Calculated properties

tetragonal Cu2CoI4 (I-42m) by r²SCAN+U+rVV10 => calculated minimum direct band gap 1.44 eV
tetragonal Li2Ti2NbF15 (I4/m) by r²SCAN+rVV10 => calculated minimum direct band gap 4.86 eV
Rb3Pt2Sc3S10 (C2/m) by DFT-HSE06 => calculated minimum direct band gap 2.31 eV
monoclinic Cs2NaTaTe4 (C2) by DFT-HSE06 => calculated minimum direct band gap 2.19 eV
NaAgGa2Te4 (I-4) by DFT-r2SCAN => calculated minimum direct band gap 1.19 eV
rhombohedral Mg3Al3N5 (R3m) by DFT-HSE06 => calculated minimum direct band gap 3.39 eV, theoretical density 3.03 g cm⁻³, decomposition energy ΔEd (compound minus competing phases) 70 meV per atom; vs experiment: Mg3Al3N5 (hexagonal): density = 3.05 g/cm³
rhombohedral Sr3Pr4O9 (R3) by DFT-HSE06 (remark: 4f levels left out) => calculated minimum direct band gap 4.74 eV
trigonal CaMn2P2 (P-3m1) by DFT-HSE06 => calculated minimum direct band gap 2.06 eV
LiCrVF6 (P-31c) by DFT-r2SCAN => calculated minimum direct band gap 1.03 eV
Th2SbON (I-4m2) by r²SCANh => calculated minimum direct band gap 1.22 eV, theoretical density 9.68 g cm⁻³, decomposition energy ΔEd (compound minus competing phases) -69 meV per atom; vs experiment: Th2SbON ((Na0.25Bi0.75)2O2Cl type, I4/mmm): density = 9.76 g/cm³ (oxygen saturated, X-ray density)
rhombohedral BiHgO3 (R3) by DFT-HSE06 => calculated minimum direct band gap 2.13 eV
orthorhombic Ba4AsCl5 (Immm) by DFT-HSE06 => calculated minimum direct band gap 2.24 eV
tetragonal CsAu2Sb (I41/amd) by DFT-HSE06 => calculated minimum direct band gap 1.70 eV
rhombohedral CsCuF6 (R-3m) by DFT-r2SCAN => calculated minimum direct band gap 1.18 eV
hexagonal SrCa2ThS4 (P63/mmc) by DFT-HSE06 => calculated minimum direct band gap 0.43 eV
δ-ammonium bromide by DFT-HSE06 => calculated minimum direct band gap 5.58 eV
monoclinic Al2Te3 (aluminum telluride) (Cc) by DFT-HSE06 => calculated minimum direct band gap 2.22 eV, calculated electronic band gap Eg with SOC included 1.93 eV; vs experiment: Al2Te3 (phase not stated): band gap = 2.5 eV; Al2Te3 (wurtzite, P63mc): optical gap = 2.2 eV (300 K)
monoclinic PdGeS (Cc) by DFT-HSE06 => calculated minimum direct band gap 1.41 eV
tetragonal Li2CaSiSe4 (I-42m) by DFT-HSE06 => calculated minimum direct band gap 2.71 eV
triclinic Ba2Lu2O4Te (P-1) by DFT-PBE => calculated minimum direct band gap 2.24 eV
cubic Rb2RhInH6 (Fm-3m) by r²SCANh => calculated minimum direct band gap 1.54 eV, theoretical density 4.46 g cm⁻³, decomposition energy ΔEd (compound minus competing phases) 88 meV per atom
hexagonal Zn2In2S5 (P63mc) by DFT-HSE06 => calculated minimum direct band gap 0.86 eV; vs experiment: band gap = 2.61 eV (powder, diffuse reflectance)
tetragonal La2Cr2O3Se2 (I4/mmm) by DFT-HSE06 => calculated minimum direct band gap 1.61 eV
cubic Ag3Cl2 (F-43m) by DFT-HSE06 => calculated minimum direct band gap 2.81 eV, theoretical density 4.91 g cm⁻³, decomposition energy ΔEd (compound minus competing phases) 153 meV per atom
orthorhombic MnCuP (Pnma) by DFT-HSE06 => calculated minimum direct band gap 0.78 eV, theoretical density 5.82 g cm⁻³
rhombohedral LiAlTi2O6 (R3) by DFT-HSE06 => calculated minimum direct band gap 5.14 eV
LaCuS2 (P21/c) by DFT-HSE06 => calculated minimum direct band gap 2.19 eV
rhombohedral K2BaMnRu2O9 (R-3m) by r²SCAN+U => calculated minimum direct band gap 1.29 eV
CuNi3O4 (C2/m) by r²SCAN+U => calculated minimum direct band gap 0.77 eV
tetragonal Tl2CdTe4 (I-4) by DFT-HSE06 => calculated minimum direct band gap 0.71 eV
chalcopyrite lithium aluminum telluride by HSEsol => calculated minimum direct band gap 2.96 eV, theoretical density 4.11 g cm⁻³
monoclinic Cs2AsF5 (Cm) by DFT-HSE06 => calculated minimum direct band gap 6.28 eV